[r²SCAN] Sc2Mn5 intermetallic in C2: maximum local magnetic moment = 3.83 μB, magnetic polarization J = 0.00 T, spin polarization ratio at the Fermi energy (absolute value) = 0.00 %, energetic preference for ferromagnetism over the lowest-lying alternative ordering = -224 meV per magnetic atom
[r²SCAN+U+rVV10] Pb2Cu9O8 (lead copper oxide) in P-1 (remark: the magnetic order is undecided): maximum local magnetic moment = 0.61 μB, magnetic polarization J = 0.04 T, spin polarization ratio at the Fermi energy (absolute value) = 100 %, energetic preference for ferromagnetism over the lowest-lying alternative ordering = -9.3 meV per magnetic atom
[r²SCAN] CoRu3 intermetallic in P6_3/mmc: maximum local magnetic moment = 1.34 μB, magnetic polarization J = 0.00 T, spin polarization ratio at the Fermi energy (absolute value) = 0.00 %, energetic preference for ferromagnetism over the lowest-lying alternative ordering = -36 meV per magnetic atom
[r²SCAN+U] rodolicoite (ferric orthophosphate): maximum local magnetic moment = 3.86 μB, magnetic polarization J = 0.00 T, energetic preference for ferromagnetism over the lowest-lying alternative ordering = -16 meV per magnetic atom; vs measured: FePO4 (Pnma): ordered moment = 4.15 μB (for Fe, at 2 K, by neutron diffraction, on a powder)
[r²SCAN] Ni9Sn intermetallic in P4/mmm (remark: the magnetic order is undecided): maximum local magnetic moment = 0.87 μB, magnetic polarization J = 0.50 T, spin polarization ratio at the Fermi energy (absolute value) = 62 %, energetic preference for ferromagnetism over the lowest-lying alternative ordering = 0.0 meV per magnetic atom
[r²SCAN] NbFe2Rh3 intermetallic in Cmmm (remark: the magnetic order is undecided): maximum local magnetic moment = 3.00 μB, magnetic polarization J = 0.77 T, spin polarization ratio at the Fermi energy (absolute value) = 22 %, energetic preference for ferromagnetism over the lowest-lying alternative ordering = 0.0 meV per magnetic atom
[r²SCAN+rVV10] BiRuO5 (bismuth ruthenium oxide) in P2_1: maximum local magnetic moment = 0.28 μB, magnetic polarization J = 0.00 T, energetic preference for ferromagnetism over the lowest-lying alternative ordering = -32 meV per magnetic atom
[r²SCAN] Mg2CrO4 (magnesium chromium oxide) in Pbcm: maximum local magnetic moment = 1.35 μB, magnetic polarization J = 0.00 T
[r²SCAN] InRuO3 (indium ruthenium oxide) in P6_3 (remark: the magnetic order is undecided): maximum local magnetic moment = 0.64 μB, magnetic polarization J = 0.07 T, spin polarization ratio at the Fermi energy (absolute value) = 100 %, energetic preference for ferromagnetism over the lowest-lying alternative ordering = 3 meV per magnetic atom
[r²SCAN] Ru3O4 (ruthenium oxide) in P-1: maximum local magnetic moment = 0.77 μB, magnetic polarization J = 0.01 T, spin polarization ratio at the Fermi energy (absolute value) = 5 %
[r²SCAN] Mn3FeB16 (manganese iron boride) in P2/m: maximum local magnetic moment = 0.72 μB, spin polarization ratio at the Fermi energy (absolute value) = 15 %, energetic preference for ferromagnetism over the lowest-lying alternative ordering = -14 meV per magnetic atom
[HSE] TlFeTe2 (thallium iron telluride) in P2_1/c: maximum local magnetic moment = 3.64 μB, magnetic polarization J = 0.00 T
[r²SCAN] MnGa2Si3 (manganese gallium silicide) in Cmmm (remark: the magnetic order is undecided): maximum local magnetic moment = 3.37 μB, magnetic polarization J = 0.12 T, spin polarization ratio at the Fermi energy (absolute value) = 2 %, energetic preference for ferromagnetism over the lowest-lying alternative ordering = -17 meV per magnetic atom
[r²SCAN+U] VWO4 (vanadium tungsten oxide) in Cmmm: maximum local magnetic moment = 1.55 μB, magnetic polarization J = 0.53 T, energetic preference for ferromagnetism over the lowest-lying alternative ordering = 10 meV per magnetic atom
[r²SCAN+U] dimolybdenum pentoxide in C2/m: maximum local magnetic moment = 0.39 μB, magnetic polarization J = 0.00 T, energetic preference for ferromagnetism over the lowest-lying alternative ordering = -134.3 meV per magnetic atom
[r²SCAN] GdTi4Fe5 intermetallic in P4/mmm: maximum local magnetic moment = 7.44 μB, magnetic polarization J = 0.19 T, spin polarization ratio at the Fermi energy (absolute value) = 41 %